LiNiO2 (lithium nickel dioxide) in P21/c by r2SCAN+U -> calculated least direct gap 1.12 eV [measured: LiNiO2 (R-3m): band gap = 0.4 eV (powder)]
GeHCl2F in P21/c by r2SCAN+D4 -> net magnetic moment 0.00 μB per atom
AlGaN2 in Pna21 by DFT (PBE) -> net magnetic moment 0.00 μB per atom
Ti2CO in R-3m by DFT (PBE) -> density 5.08 g/cm³, cohesive energy 7.15 eV/atom, states at Fermi level 0.43 per eV per atom
HgSbTe3Tl in R-3m by r2SCAN+rVV10 -> shear modulus 11 GPa, Young's modulus 31 GPa
B6ErHf2 in P6/mmm by DFT (PBE) -> formation energy -0.90 eV per atom
Bi3ISb2Te4 in R3m by r2SCAN+D4 -> formation energy -0.24 eV per atom
AlMg2O5Sc in P63mc by DFT (PBE) -> formation energy -2.97 eV per atom